Zn2(OH)4·3H2O (space group C2) was studied in the Bethe-Salpeter equation (on r2SCAN's bands), where its BSE binding energy of the lowest singlet exciton equals 0.886 eV, its energy separation from S1 to the first bright excitonic state equals 761 meV and its exciton singlet–triplet splitting equals 120.2 meV. manganese indium chloride (MnInCl3) (space group Pm-3m, cubic) was studied in r2SCAN+U+rVV10, where its maximum local magnetic moment equals 4.42 μB, its magnetization equals 0.00 T and its magnetic energy difference ΔE = E_other − EFM (lowest-energy other order) equals -49 meV per magnetic atom. As2SeTe (space group P21/m, monoclinic) was studied in vdW-DF-cx, where its mass per unit volume equals 6.01 g cm⁻³ and its N(EF) equals 0.274 per eV per atom. Within r2SCAN, MnCu (space group P4/mmm) is found to have a mass per unit volume of 7.38 g cm⁻³, a cohesive energy Ec of 3.59 eV atom⁻¹ and a N(EF) of 0.40 per eV per atom. BBeNO (space group R3m, rhombohedral) was studied in r2SCAN, where its calculated lowest direct bandgap equals 6.73 eV. A (111)-oriented surface of tungsten nickel boride (WNiB) (space group Cmcm, orthorhombic) (nonmagnetic calculation) was studied in r2SCAN, where its work function φ equals 4.9 eV. Within r2SCAN, the Co-Pt-Sn compound Co4Pt3Sn (space group P-4m2, tetragonal) is found to have a magnetic moment per atom of 1.0 Bohr magnetons per atom. Within r2SCAN+rVV10, I8PoTi (space group C2, monoclinic) is found to have an atomic volume of 40 Å³ per atom. Within r2SCAN, hafnium copper silicide (HfCuSi) (space group Pnma, orthorhombic) is found to have a mass per unit volume of 9.98 g cm⁻³, a decomposition energy (negative if stable) of -37 meV atom⁻¹, a cohesive energy Ec of 5.61 eV atom⁻¹ and a N(EF) of 0.39 per eV per atom. Within HSE06, barium titanium sulfide (BaTiS3) (space group Cc, monoclinic) is found to have a calculated energy gap of 0.6 eV. Experimentally, BaTiS3 (hexagonal room-temperature phase, P63cm) has a band gap of 0.3 eV (300 K, scanning tunnelling spectroscopy). lutetium bismuth fluoride (LuBiF6) (space group P312, trigonal) was studied in HSE06, where its calculated energy gap equals 6.7 eV. Within PBEsol+DMFT at 600 K, paramagnetic, spinel ZnFe2O4 (space group Fd-3m) is found to have a largest single-axis instantaneous local moment from dynamical mean-field theory of 4.75 μB, a maximum persistent local moment μ_loc (one Cartesian component, paramagnetic DMFT) of 4.7 μB and a DMFT band gap in the paramagnetic phase of 4.2 eV. In the lab, it shows a band gap of 1.9 eV (approximate value). cobalt iron chromium oxide (CoFeCrO4) (space group Imma, orthorhombic) was studied in r2SCAN, where its formation enthalpy equals -1.8 eV atom⁻¹. Within r2SCAN+rVV10, thallium gold telluride (Tl4Au5Te4) (space group C2/m, monoclinic) is found to have a magnetic moment per atom of 0.0 Bohr magnetons per atom. Within HSE06, MoSi2O5(AsO4) (space group Ccc2) is found to have an atomic volume of 14 Å³ per atom. Within r2SCAN, Ge2O6Ti (space group Pnnm, orthorhombic) is found to have a mass per unit volume of 5.51 g cm⁻³, a decomposition energy (negative if stable) of 10 meV atom⁻¹ and a cohesive energy Ec of 5.59 eV atom⁻¹. Within r2SCAN+rVV10, KCrCl3 (space group P2/m) is found to have a maximum local magnetic moment of 3.25 μB, a magnetization of 0.00 T and a magnetic energy difference ΔE = E_other − EFM (lowest-energy other order) of -33 meV per magnetic atom. calcium holmium oxide (Ca3Ho4O9) (space group C2/m, monoclinic) was studied in r2SCAN (remark: 4f moments left out), where its magnetic moment per atom equals 0.0 Bohr magnetons per atom. cesium thallium bismuth antimonide (Cs2TlBiSb2) (space group Cm, monoclinic) was studied in r2SCAN+rVV10, where its mass per unit volume equals 6.35 g cm⁻³, its decomposition energy (negative if stable) equals -4 meV atom⁻¹ and its cohesive energy Ec equals 2.44 eV atom⁻¹. Within r2SCAN+U, cesium nickel chloride (Cs3NiCl5) (space group C2/m, monoclinic) is found to have a formation enthalpy of -1.8 eV atom⁻¹. Within PBE, LaCoTeO6 (space group P-31c) is found to have a mass per unit volume of 5.86 g cm⁻³, a decomposition energy (negative if stable) of -56 meV atom⁻¹ and a cohesive energy Ec of 5.16 eV atom⁻¹. Within r2SCAN+rVV10, lead tin molybdenum sulfide (PbSnMo2S6) (space group P1, triclinic) is found to have a mass per unit volume of 5.53 g cm⁻³, a decomposition energy (negative if stable) of 31 meV atom⁻¹ and a cohesive energy Ec of 4.51 eV atom⁻¹. Within HSE06, I2Pb8Te7 (space group C2/m, monoclinic) is found to have a calculated energy gap of 1.3 eV. Within PBEsol, fct CoPt is found to have a formation enthalpy of -0.1 eV atom⁻¹.